Computed values

According to rev-vdW-DF2, rock-salt zirconium mononitride has an average volume per atom of 12.0 Å³ per atom. Measurements on ZrN (Fm-3m) find a volume of 11.99 Å³/atom (diffraction).
According to PET-OMAD-S (machine-learned potential), Ga5In2P6Sb (R3m) (ε_biax = +1.5% in the (0001) plane) has an average volume per atom of 23.2 Å³ per atom.
At the DFT-PBEsol level, Hf3Ru4Zn (R-3m) shows an average volume per atom of 15.7 Å³ per atom.
According to WC, metallic lithium (Fm-3m) has an average volume per atom of 20.6 Å³ per atom. Experimentally, it has a volume of 21.35 Å³/atom (diffraction).
At the DFT-PBEsol level, Sc2GaZn (Fm-3m) shows an average volume per atom of 18.0 Å³ per atom.
At the r2SCAN+D3(BJ) level, Ag2MgMoSe4 (I-4) (remark: not the ground state) shows an average volume per atom of 25.8 Å³ per atom.
At the MACE-MPA-0 (machine-learned potential) level, Cu3V (P63/mmc) (remark: not the ground state) shows an average volume per atom of 12.7 Å³ per atom.
According to DFT-r2SCAN, HfTi4N5 (Immm) (-0.5% uniaxial strain along [010]) has an average volume per atom of 10.0 Å³ per atom.
According to r2SCAN+rVV10, MoW3Te8 (Imm2) (-2% biaxial strain in the (010) plane) has an average volume per atom of 25.1 Å³ per atom.
According to GFN1-xTB (tight binding), bismuth diselenide (C2/m) has an average volume per atom of 23.6 Å³ per atom.
At the DFT-PBEsol level, Cu2FeNi9 (P4/mmm) (+1.2% uniaxial strain parallel to [001]) shows an average volume per atom of 10.6 Å³ per atom.
According to PET-OMat-S (machine-learned potential), Ge2Ni2Y (I4/mmm) has an average volume per atom of 16.2 Å³ per atom.
At the vdW-DF2 level, CrMo3 (Fm-3m) (at 5 gigapascals) shows an average volume per atom of 15.4 Å³ per atom.
According to DFT-r2SCAN, GePbV6 (Pm-3) (at 6 gigapascals) has an average volume per atom of 14.0 Å³ per atom.
According to MS-PBEl, AlPd4 (I4/m) has an average volume per atom of 14.5 Å³ per atom.
According to DFT-HSE06, Hf6C3N (C2) has an average volume per atom of 14.7 Å³ per atom.
According to Stillinger-Weber (force field), ordered Hg0.5Zn0.5Se (Cm) (50% unlike-species pairs, Pm ordering) has an average volume per atom of 25.3 Å³ per atom.
According to HSE06+D3, Cl4H2Si2 (P21/c) (at 1 gigapascals) has an average volume per atom of 22.1 Å³ per atom.
At the DFT-HSE06 level, GeMg6O8 (Fm-3m) shows an average volume per atom of 9.8 Å³ per atom.
At the rVV10 level, C8H6CrSe4 (P-1) shows an average volume per atom of 15.9 Å³ per atom.
According to PET-OMat-S (machine-learned potential), PtCo3 (Pm-3m) (-0.8% biaxial strain in the (110) plane) has an average volume per atom of 11.4 Å³ per atom.
According to MACE-MPA-0 (machine-learned potential), Al4Co3Cu (P2/m) has an average volume per atom of 12.2 Å³ per atom.
At the DFT-r2SCAN level, ordered Na0.5Li0.5RuS3 (C2) shows an average volume per atom of 18.6 Å³ per atom.
At the SevenNet-0 (machine-learned potential) level, CdMg3O7Zn3 (R3m) shows an average volume per atom of 13.0 Å³ per atom.